DFT results

HfZrAlN₃ (#156), on the lattice of HfZrCrN3 | PBEsol | calculated band-gap energy 0.00 eV
MnP-type CrP (Pnma) | LDA | calculated band-gap energy 0.00 eV
wurtzite AlSb | PBE | calculated band-gap energy 0.96 eV; vs expt.: AlSb (cubic, F-43m): band gap = 1.62 eV (298 K)
ordered Zr₀.₅Ti₀.₅Pb (#51), +1% uniaxial strain along [100] | PBE | calculated band-gap energy 0.00 eV
HfO₂ (#137), +2% biaxial strain in the (110) plane | r2SCAN | calculated band-gap energy 5.23 eV; vs expt.: unstrained HfO2 (P21/c): band gap = 5.9 eV
TaNbMo₂Se₈, two-dimensional structure, +1.5% uniaxial strain in its plane, at right angles to a shortest lattice vector | LDA | calculated band-gap energy 0.00 eV
Sb₂STe₂ (#160), -0.5% biaxial strain in the (0001) plane | HSE06@PBE (remark: doubtful: the k-points may have missed a band edge, or a crossing of bands) | calculated band-gap energy 0.66 eV
Ni₂ZnTi (#225) | r2SCAN | calculated band-gap energy 0.00 eV
lonsdaleite Ge, -3% biaxial strain in the (0001) plane, other dimensions held | HSE06 | calculated band-gap energy 0.41 eV
Ti₃GeO₈ (#8), +3% biaxial strain in the (100) plane | revPBE | calculated band-gap energy 2.24 eV
ordered HgS₀.₅Se₀.₅ (#38), on the lattice of Pb2SSe | rVV10 | calculated band-gap energy 0.00 eV
Au₃Mg₂ (#164) | PBEsol | calculated band-gap energy 0.00 eV
ZrTe₂ (#164), +2% biaxial strain in the (0001) plane | rev-vdW-DF2 | calculated band-gap energy 0.00 eV
Pt₂PdNiSi₄ (#6), +1.5% biaxial strain in the (001) plane, other dimensions held | r2SCAN | calculated band-gap energy 0.00 eV
2H-ZnS, started as wurtzite | PBE+D3 | calculated band-gap energy 2.44 eV; vs expt.: band gap = 3.91 eV (2H, 2 K, gap at Gamma)
ScBN₂ (#33) | rev-vdW-DF2 | calculated band-gap energy 1.78 eV
Sr₂LaRuO₆ (#148), +3% biaxial strain in the (11-20) plane, other dimensions held | PBE0@PBE | calculated band-gap energy 3.09 eV
GeSi₂O₆ (#15), on the lattice of SnSi2O6 | B3LYP | calculated band-gap energy 5.04 eV
Ca₂NI (#166) | PBEsol | calculated band-gap energy 2.17 eV
AuAg2In3 (Amm2) | WC | calculated band-gap energy 0.00 eV
MnPS3 (C2/m) | rev-vdW-DF2 | calculated band-gap energy 0.93 eV; vs expt.: band gap = 3.0 eV (monoclinic)
Y₂O₂Te (#139) | HSE06@PBE | calculated band-gap energy 1.72 eV
Ta₃SbO₁₀ (#6), +0.8% uniaxial strain along [100] | PBEsol | calculated band-gap energy 1.83 eV
antiperovskite Ca₃PbO (#221), at 3 GPa | HSE03 | calculated band-gap energy 0.16 eV
CdZnSSe (P3m1) | PBE+D3(BJ) | calculated band-gap energy 0.63 eV; vs expt.: Cd0.5Zn0.5S0.5Se0.5 (wurtzite, P63mc): band gap = 2.43 eV (film, 300 K, optical transmission)
NiCu3 (C2/m), +2.25% biaxial strain in the (001) plane | PBE | calculated band-gap energy 0.00 eV; vs expt.: unstrained Cu0.75Ni0.25 (alloy, Fm-3m): band gap = 0 eV (metallic, no gap)
Li₈GeO₆ (#185), +1.5% uniaxial strain along [1-100] | LDA | calculated band-gap energy 3.83 eV
tausonite (SrTiO₃), at 3 GPa | HSE06 | calculated band-gap energy 3.25 eV; vs expt.: SrTiO3 (cubic perovskite, Pm-3m) at ambient pressure: band gap = 3.2 eV
Li₃Ag (#225), +0.8% biaxial strain in the (001) plane | LDA | calculated band-gap energy 0.00 eV
ordered Sn₀.₃₇₅Si₀.₁₂₅Ge₀.₅ (#215), -0.8% biaxial strain in the (001) plane | PBE | calculated band-gap energy 0.00 eV
Mg₂Cd₄ZnS₇ (#166), -1% biaxial strain in the (0001) plane | PBE | calculated band-gap energy 0.44 eV
BiTe (Fm-3m) | WC | calculated band-gap energy 0.00 eV